Simulation summary

compound & symmetry & case & experiment & functional & remark & result \\
\hline
ZrO2 & P42/nmc & - & volume = 11.13 Å³/atom (diffraction) & SevenNet-0 (machine-learned potential) & - & volume 11.8 Å³ per atom \\
(010)-oriented BaSrRh4Ge4 surface & C2/m, monoclinic & 4.2 Å film & - & DFT-PBEsol & - & surface energy 1.38 J/m² \\
Nb$_{2}$C & - & slab cut parallel to the (10$\bar{1}$0) plane, ca. 8 Å thick, outermost niobium exchanged for tungsten & - & DFT-PBE & - & mean distance to the nearest neighbour 2.132 Å; height between the outermost atoms 6.443 Å; distance from a replaced site to the nearest atom of the rest of the film 2.046 Å \\
ordered Hf$_{0.5}$Zr$_{0.5}$O$_{2}$ & I4$_{1}$/a, No. 88 & - & Hf0.5Zr0.5O2 (alloy, mixed orthorhombic/tetragonal): static permittivity = 36 (298 K, 10 nm ALD film, oxygen-rich (10 s ozone dose), 1 kHz, zero bias, small-signal capacitance) & DFT-PBE & - & static dielectric constant 114.5 \\
1T-HfS2 & P-3m1 & sheet, 4 layers & - & PBE+D3(BJ) & - & electron effective mass 0.44 electron masses \\
WO$_{3}$ & Im$\bar{3}$, No. 204 & niobium dopant on a tungsten site, site fraction 1/8 & undoped WO3 (phase not stated): band gap = 2.8 eV (orthorhombic) & DFT-PBEsol & - & calculated widest gap near the Fermi level 0.451 eV; calculated gap between filled and empty levels 0.000 eV \\
CaMg$_{2}$S$_{3}$O$_{12}$ & P6$_{3}$/m, No. 176 & lithium dopant on a magnesium site, site fraction 1/4 & - & TPSS & doubtful: it includes the strain energy of another functional's geometry & substitution energy 3.91 eV \\
ZrSnTe4 & P-3m1 & Ga substituting for Sn, 1 in 4 & - & rev-vdW-DF2 & - & substitution energy 0.04 eV \\
ScZnAlO$_{4}$ (11$\bar{2}$0) surface & R3m, No. 160 & 4.9 Å thick & - & MACE-MPA-0 (machine-learned potential) & - & surface energy 0.59 J/m² \\
WNbSi$_{4}$ (0 0 1) surface & I4$_{1}$/amd, No. 141 & 12.0 Å thick & - & PET-MAD-S 1.6 (machine-learned potential) & - & surface energy 2.07 J/m² \\
orthorhombic LiGaS$_{2}$ (0 1 0) surface & - & 7.9 Å thick & - & DFT-PBEsol & - & surface energy 0.53 J/m² \\
ordered SnS$_{1.75}$Se$_{0.25}$ & P1, No. 1 & bromine dopant on a sulfur site (site 4 of 7), site fraction 1/14 & - & PBE+D3(BJ) & - & lattice constant a 3.721 Å; lattice constant b 6.411 Å; lattice constant c 12.39 Å; mean distance from the doped site to its 3 nearest neighbours 2.866 Å; change in volume per atom 2.688 % \\
Na$_{2}$O & Fm$\bar{3}$m, No. 225 & neutral interstitial copper atom, 48-atom supercell, O-rich conditions & - & rev-vdW-DF2 & doubtful: it includes the strain energy of another functional's geometry & formation energy 3.49 eV \\
Fe2Co2PtNi & P4mm & neutral Ni vacancy, 24-atom cell & - & DFT-PBE & - & density of states within about 0.4 eV of the Fermi level 0.844 states/eV per atom; spin polarisation near the Fermi level -53.55 %; net spin moment of the cell 39.78 μB; largest spin moment on one atom 2.872 μB \\
MgZnSi$_{2}$O$_{6}$ & R3, No. 146 & neutral vacancy on the oxygen sublattice (next to 1 Mg and 2 Si), 40-atom simulation cell & - & DFT-PBEsol & - & mean outward shift of the defect site's first shell of neighbours -0.083 Å; largest shift of a host atom 0.152 Å \\
VWSi$_{4}$ (1 1 0) surface & C2/m, No. 12 & 8.8 Å thick & - & DFT-PBEsol & - & surface energy 2.54 J/m² \\
Mg$_{3}$SeTe$_{2}$ & I$\bar{4}$m2, No. 119 & neutral vacancy on the magnesium sublattice (next to 2 Se and 2 Te), 30-atom supercell, referenced to the pure elements & - & DFT-PBEsol & - & formation energy 4.09 eV \\
Sn$_{2}$GeSe$_{6}$ & P$\bar{3}$1m, No. 162 & - & - & SevenNet-0+D3(BJ) (machine-learned potential) & - & elastic constant C44 3.21 GPa \\
BaCoNiAs$_{2}$ (1 0 0) surface & I$\bar{4}$m2, No. 119 & 4.0 Å thick & - & DFT-PBEsol & - & magnetic moment 0.19 μB per atom \\
InAlPSb (11$\bar{2}$0) surface & P3m1, No. 156 & 4.3 Å thick & - & WC & - & ionization energy 5.39 eV \\
ordered CdSe$_{0.5}$Te$_{0.5}$ & P$\bar{4}$m2, No. 115 & neutral vacancy on the selenium sublattice, 32-atom simulation cell & - & DFT-PBE & - & mean outward shift of the defect site's first shell of neighbours 0.027 Å; largest shift of a host atom 0.770 Å \\
L10 MnGa & P4/mmm & Mo substituting for Mn, under +1.5% of biaxial strain in the (001) plane, 12.5% Mo & - & DFT-PBEsol & - & density of states within about 0.4 eV of the Fermi level 0.580 states/eV per atom; spin polarisation near the Fermi level -19.41 %; net spin moment of the cell 17.88 μB; largest spin moment on one atom 2.533 μB \\
rock-salt GdN (0 0 1) surface & - & 4.9 Å thick & - & DFT-PBEsol & - & surface energy 0.93 J/m² \\
Sn$_{2}$AsI (11$\bar{2}$0) surface & R$\bar{3}$m, No. 166 & 6.4 Å thick & - & DFT-PBE & - & density of states within about 0.2 eV of the Fermi level 0.353 states/eV per atom \\
zinc-blende ZnSe (1 1 0) surface & - & 8.0 Å thick & electron affinity = 4.12 eV ((110) face, photoemission ionisation energy minus band gap) & HSE06@PBE & - & electron affinity 3.51 eV \\
ordered CoGe$_{0.4}$Si$_{0.6}$ & P4/mmm, No. 123 & - & - & DFT-r2SCAN & - & magnetic moment 0.39 μB per atom \\
GaP (11$\bar{2}$0) surface & R$\bar{3}$m, No. 166 & 7.8 Å thick & GaP (F-43m): ionisation energy = 5.86 eV & DFT-PBE & - & ionization energy 5.14 eV \\
Cs$_{3}$P$_{2}$BrCl$_{8}$ & C2/m, No. 12 & - & - & DFT-r2SCAN & - & mean distance from Cl to its nearest neighbour 2.345 Å; mean distance from Br to its nearest neighbour 2.810 Å \\
Cu4Zn2ZrGeS8 & Amm2 & - & - & PET-MAD-S 1.6 (machine-learned potential) & - & bulk modulus 78 GPa \\
Hf3TiO8 & I-42m & - & - & MACE-MPA-0 (machine-learned potential) & - & formation energy -3.56 eV per atom \\
Ga2NAs & R3m & (11-20) surface, 5.4 Å film & - & DFT-PBE & - & calculated smallest direct gap 0.569 eV \\
Mg$_{4}$Zn$_{4}$TeSe$_{7}$ & Pm, No. 6 & - & - & DFT-PBE & - & calculated band gap 1.05 eV \\